DFT results

compound; system; method; electron affinity (EA) [eV]; measured
zinc selenide (ZnSe); (110)-oriented surface, 8.0 Å thick film; DFT (PBEsol); 3.79; electron affinity = 4.12 eV ((110) face, photoemission ionisation energy minus band gap)